Computed values

Compound & Symmetry & Case & observed & Theory & Mean atomic volume [A^3/atom] \\
\hline
GaSc4InN6 & C2/m & - & - & DFT-PBEsol & 11.2 \\
Sn3GeSi2N8 & Pm & +0.75% biaxial strain in the (100) plane & - & DFT-PBEsol & 13.5 \\
PbSn3O4 & Cm & at 0.5 GPa & - & rev-vdW-DF2 & 17.9 \\
Zn2SSe & P-4m2 & - & - & PET-OMAD-S (machine-learned potential) & 20.7 \\
TiWTaC3 & C2/m & - & - & DFT-PBEsol & 10.3 \\
HfO2 & Pca21 & - & HfO2 (P21/c): volume = 11.53 Å³/atom (diffraction) & MACE-MPA-0 (machine-learned potential) & 11.2 \\
Hf2GeSiO8 & I-4 & - & - & DFT-PBEsol & 10.0 \\
GeSc2SeTe3 & Imm2 & - & - & DFT-r2SCAN & 28.0 \\
GeSi9 & I-4 & - & - & DFT-PBE & 20.7 \\
Al6N3PAs2 & Cm & -4.5% uniaxial strain along [001] & - & revPBE+D3(BJ) & 14.5 \\
WTiV2O8 & P2/m & -1.5% uniaxial strain along [001] & - & DFT-PBE & 10.6 \\
HfTiSi2 & Pmc21 & +1% biaxial strain in the (001) plane & - & DFT-PBE & 16.3 \\
GaAl5P3As3 & P3m1 & at 1 GPa & - & DFT-PBEsol & 21.3 \\
L12 Fe3Pt & Pm-3m & at 6 GPa & Fe3Pt (Pm-3m) at ambient pressure: volume = 12.97 Å³/atom (diffraction) & RPBE & 13.1 \\
Li2PbPBi & P4mm & - & - & DFT-PBEsol & 23.8 \\
Sn4S5Se3 & R3m & -1.5% uniaxial strain along [1-100] & - & DFT (LDA) & 23.4 \\